H2 Mg1 O4 Pt1 (No. 176); r²SCAN; computed band gap Eg 2.3 eV
MgCuGaSn3As6 (P21), (001) surface; r²SCAN (remark: on (001), with the saddle 0.50 eV below the gas); r2SCAN H2O(g) dissociative chemisorption barrier 0.00 eV
Ru2 Si1 Ti1 (No. 225); HSE; computed min. direct gap 1.26 eV; computed energy gap including spin-orbit interaction 0.69 eV [lab value: band gap = 0.24 eV (polycrystal)]
Cs1 H1 Se1 (No. 11); HSE; V/N 35 A^3/atom
half-Heusler NbIrGe, (111)-oriented surface; r²SCAN (remark: may be polar); surface energy per unit area 2.1 J/m²
Sm2O3 (P-3m1), O vacancy; the study of a defect in DD-RSH-CAM (on r2SCAN's structures) (remark: 4f levels left out); anion vacancy donor level below the conduction band minimum (DD-RSH-CAM) 1.62 eV; DD-RSH-CAM acceptor transition level of the defect relative to the valence band maximum 5.72 eV; min(ET − EV, EC − ET) for the deepest defect level in DD-RSH-CAM 1.86 eV
Y2C electride, (10-14)-oriented surface; r2SCAN+rVV10; surface energy per unit area 1.1 J/m²
Cu1 Hf3 In1 Ir1 Pt1 Sb1 Sn1 (No. 156); HSE; computed min. direct gap 1.46 eV; computed energy gap including spin-orbit interaction 0.89 eV
Ba3SrSc2Nb2O11 (P4/mmm); r²SCAN; computed band gap Eg 0.0 eV
Tl2MgS2 (Ibam); r2SCAN+rVV10; mass density 6.19 g/cm³; energy relative to competing phases 117 meV/atom; cohesive energy 3.35 eV per atom
Ga1 La7 N4 (No. 123); r²SCAN; surface energy γ of the lowest-energy face in its most stable termination 0.58 J/m²; work function Φ for the most stable facet and termination 2.38 eV
ordered Hf0.2Ti0.8N (No. 194); r²SCAN; mass density 7.38 g/cm³; energy relative to competing phases 29 meV/atom; cohesive energy 6.81 eV per atom; N(EF) 0.40 per eV per atom
Ca1 O5 Si2 (No. 62); r2SCAN+rVV10; bulk elastic modulus 65 GPa [lab value: Ca1 O5 Si2 (C2/c): bulk modulus = 178.2 GPa (single crystal, single-crystal X-ray diffraction to 5.9 GPa)]
Te1 Tl2 (No. 164); r2SCAN+rVV10; formation energy from the elements -0.3 eV per atom [lab value: Te1 Tl2 (C2/c): formation enthalpy = -19.2 kcal/mol (298 K)]
GeMoO5 (C2/c); r2SCAN+U; V/N 14 A^3/atom
Ba1 Ge1 Ir1 N1 Sc2 Th1 (No. 129); r²SCAN; elastic shear modulus 36 GPa; Young's modulus of elasticity 89 GPa